ZnRhRuTi in P4mm
functional: PET-MAD-S 1.6 (machine-learned potential)
elastic constant C44: 75.76 GPa
Poisson's ratio (Hill average): 0.307
longitudinal speed of sound in a polycrystal: 5.625 km/s
transverse speed of sound in a polycrystal: 2.967 km/s
elastic Debye temperature: 410.2 K

ilmenite-type TiSnO3 in R-3
functional: GW (G0W0@PBEsol)
calculated band gap: 2.53 eV
experiment: band gap = 1.82 eV (powder, diffuse reflectance)

Mo5S7SeTe2, I(Te) defect (site 2 of 2) in a sheet, 25% I
functional: DFT (r2SCAN)
remark: doubtful
ionization energy: 4.41 eV

La3GeS2 in P-3m1
functional: r2SCAN-L
density of states within about 0.2 eV of the Fermi level: 0.425 states/eV per atom

TlHgGaF6 in P312, In substituting for Tl, 25% In
functional: HISS
calculated widest gap near the Fermi level: 3.763 eV
calculated gap between filled and empty levels: 3.763 eV

La2Sb in P4/nmm, neutral Sb vacancy, 24-atom cell, La-rich
functional: hybrid DFT (HSE06)
remark: doubtful: it includes the strain energy of another functional's geometry
formation energy: 1.38 eV

ZnAuCaSr(0 1 0) slab in Amm2, 6.5 Å film
functional: PBEsol+D3
remark: doubtful: it includes the strain energy of another functional's geometry
surface energy: 0.97 J/m²

GaInTi4(1 1 0) slab in C2/m, 11.4 Å film
functional: DFT (r2SCAN)
mean distance to the nearest neighbour: 2.719 Å
distance between the film's outermost nuclei: 10.26 Å
shortest distance between two atoms: 2.609 Å